DFT results

Calculations on ordered Ge0.25Si0.75 (space group Pmn2_1, #31) with PBEsol yield a formation enthalpy of 0.01 eV atom⁻¹. With r2SCAN, we obtain for a (001)-oriented surface of In2AuSb2 (space group P2/c, #13) (8.6 Å thick) a calculated energy band gap of 0.00 eV. Calculations on the neutral point defect Mg_{i} in ordered Mg0.5Zn0.5Se (space group P3m1, #156) (simulation box of 36 atoms) with PBE (remark: doubtful) yield a total spin moment per cell of 0.002 μB. With r2SCAN, we obtain for the neutral point defect V_{Al} (site 5 of 6) in Al12WNbTa2 (space group Pmmm, #47) (32 atoms per supercell, pure elements as reference) (remark: doubtful: it includes the strain energy of another functional's geometry) a formation energy E_f of 1.53 eV. With r2SCAN, we obtain for Ni2Zr4N (space group Fd-3m, #227) an a-axis length of 12.19 angstrom. As measured, it has a = 12.17 Å (powder, X-ray diffraction). With optB88-vdW, we obtain for the neutral point defect Li_{i} in Mg4Ca2AsN3 (space group Cm, #8) (50 atoms per supercell, pure elements as reference) (remark: doubtful: it includes the strain energy of another functional's geometry) a formation energy E_f of 0.75 eV. Calculations on the point defect N_{O} (site 3 of 4) in lithium zinc germanate (space group Pc, #7) (doped with 12.5% nitrogen) with mBJ yield a total spin moment per cell of 1 μB and a maximum local spin moment of 0.588 μB. With PBE, we obtain for the point defect As_{Sn} (next to 2 Ge and 2 Sn) in ordered Sn0.5Ge0.25Si0.25 (space group Pmm2, #25) (doped with 12.5% arsenic) a N(E) within ~0.4 eV of E_F of 0.183 states/eV per atom. With r²SCAN+D3(BJ), we obtain for the neutral point defect V_{C} in WNb2CN2 (space group P3m1, #156) (24 atoms per supercell, pure elements as reference) a formation energy E_f of 3.52 eV. With rVV10, we obtain for a (001)-oriented surface of tungsten digermanide (space group I4/mmm, #139) (16.6 Å thick) a N(E) within ~0.2 eV of E_F of 0.654 states/eV per atom. Calculations on a (010)-oriented surface of SnTiO4 (space group Cmmm, #65) (13.4 Å thick) with PBE yield a surface energy γ of 0.63 J m⁻². Calculations on the (100) surface of AgCuAs2S2 (space group Pmn21) (3.9 Å film) with PBE yield an average nearest-neighbor distance of 2.277 angstrom, a slab thickness d between the centres of the outermost atoms of 2.555 angstrom and a minimum atomic pair distance r_min of 2.209 angstrom. Calculations on ordered Ba0.5Sr0.5HfO3 (space group Cmmm, #65) with PBEsol yield an a-axis length of 8.209 angstrom, a b lattice parameter of 8.248 angstrom and a cell length c of 4.135 angstrom. Calculations on a (110)-oriented surface of ordered Zr0.5Ti0.5Si2 (space group F222, #22) (6.4 Å thick) with PBEsol yield an average nearest-neighbor distance of 2.499 angstrom, a slab thickness d between the centres of the outermost atoms of 5.623 angstrom and a minimum atomic pair distance r_min of 2.435 angstrom. Calculations on a (001)-oriented surface of NaCl-type scandium antimonide (8.8 Å thick) with PET-MAD-S 1.6 (machine-learned potential) yield a surface energy γ of 0.61 J m⁻². With HSE06@PBE, we obtain for a two-dimensional crystal of indium monotelluride (space group R3m, #160) (N = 3 layers) (remark: doubtful) an E_vac − E_VBM of 5.01 eV.